Computed values

- stannous selenide (I4/m), biaxially strained by -0.8% in the (001) plane: DFT-HSE06 atomic volume 34.0 Å³/atom [measured: unstrained SnSe (Fm-3m): volume 27.27 Å³/atom (diffraction)]
- CdBiAsO5 (P-1): DFT-HSE06 calculated bandgap 4.52 eV
- ZnCdSbN3 (Cm): SevenNet-0+D3(BJ) (machine-learned potential) formation energy from the elements 0.20 eV/atom
- Sr2Mg5Si3 (P4mm): r2SCAN+D4 atomic volume 23.8 Å³/atom
- GaAl3N2P2 (P3m1): DFT-r2SCAN atomic volume 15.3 Å³/atom
- strontium dioxide (Pnma): DFT-HSE06 spectral reflectance at 589 nm 6.323 %, refractive index at a wavelength of 589 nm 1.672, k at 589 nm 0.000, refractive index at a wavelength of 193 nm 1.851, k at 193 nm 0.155
- Ba2SnTe3 (C2/c), ε_biax = +1.5% in the (001) plane, all other strains zero: DFT-HSE06 mean nearest-neighbour distance 3.250 Å, shortest Ba–neighbor distance in the first coordination shell 3.475 Å, first-shell Ba bond distance (max.) 3.555 Å
- Ta2Ni5Pd5 (Pmmm), ε_[010] = -2%, uniaxial: optB88-vdW density of states within about 0.4 eV of the Fermi energy 0.762 states/eV per atom
- K2PbBr6 (I4/m): PET-OMat-S+D3(BJ) (machine-learned potential) bulk modulus B 15 GPa
- GaScB6N8 (Pmm2), P = 1 GPa: rev-vdW-DF2 (remark: doubtful: the gap is so narrow that the bands may be crossed or inverted) calculated min. direct gap 0.141 eV
- C6H8Br2N2Ni (P2/c), using the C6H8Cl2N2Ni cell parameters: rVV10 calculated min. direct gap 0.617 eV
- YSc2GaN4 (P1), P1-type order, 50% pairs of dissimilar atoms: DFT-r2SCAN atomic volume 11.9 Å³/atom
- C4H5N3O2 (P1), ε_[010] = -2%, uniaxial: DFT-r2SCAN (remark: doubtful) conduction-band effective mass 2.71 mₑ
- HfMo4N4 (I4/m): DFT-r2SCAN density of states within about 0.2 eV of the Fermi energy 0.424 states/eV per atom
- NaTiSe4 (P21/c), ε_biax = +3% in the (010) plane, all other strains zero: DSH calculated min. direct gap 2.206 eV
- 8H-SiC (P63mc), -2.4% biaxial strain in the (11-20) plane, other dimensions held: DFT (LDA) conduction-band effective mass 0.38 mₑ [measured: unstrained SiC (α, P63mc): electron mass 0.6 m_e (averaged effective mass)]
- NiV2S4 (C2/m): MACE-MPA-0 (machine-learned potential) bulk modulus B 81 GPa
- NaAlSe2 (I4/mcm): DD-r2SCANH calculated bandgap 3.99 eV
- Mg2GeSiO6 (Cc), ε_[001] = +1.2%, uniaxial: PBE0@PBE calculated bandgap 6.08 eV
- discandium trisulfide (Fddd), P = 1.5 GPa: r2SCAN+D3(BJ) calculated bandgap 1.22 eV [measured: Sc2S3 (Fddd) at ambient pressure: band gap 2.8 eV]
- gallium orthoniobate (Pnc2): DFT-r2SCAN calculated min. direct gap 3.669 eV
- Lu3AlO6 (R3), P = 9 GPa: CHGNet 0.3.0 (machine-learned potential) atomic volume 11.5 Å³/atom
- WCo12 (Im-3): DFT-PBEsol formation energy from the elements 0.23 eV/atom
- TiMn2Ga (P4/mmm): MACE-MPA-0 (machine-learned potential) atomic volume 13.4 Å³/atom
- RuZrNbN2 (R3m): PET-OMat-S (machine-learned potential) minimum optical phonon frequency ω_min at the Γ point (imaginary modes negative) 86.71 cm⁻¹
- NiPtO4 (P-3m1), ε_[0001] = -1%, uniaxial: rVV10 calculated min. direct gap 0.527 eV
- InAl3PSb3 (Pmm2): DFT-PBEsol atomic volume 28.0 Å³/atom
- ZrRuSi (P-62m): DFT-PBEsol atomic volume 15.6 Å³/atom [measured: volume 15.78 Å³/atom (diffraction)]
- MnFePdNi (P2/m): TM (remark: not the ground state) density of states within about 0.2 eV of the Fermi energy 0.735 states/eV per atom, ⟨v_F⟩ 3.541 10⁵ m/s, spin polarization near the Fermi level -54.12 %, largest local magnetic moment (spin contribution) 3.471 Bohr magnetons
- Cr5NiTe8 (P2/m), biaxially strained by -1.5% in the (001) plane: DFT-HSE06 (remark: doubtful) magnetization M 1.01 μB per atom
- Ba4ZrSn2RuO12 (R-3m): HSEsol largest local magnetic moment (spin contribution) 1.545 Bohr magnetons
- iridium disulphide (P42/mnm): DFT-r2SCAN atomic volume 17.6 Å³/atom [measured: IrS2 (Pnma): volume 16.54 Å³/atom (diffraction)]